Computed values

K2Te (Fm-3m)
functional: DFT (LDA)
mean atomic volume: 41.3 Å3/atom
observed: volume = 45.15 Å³/atom (diffraction)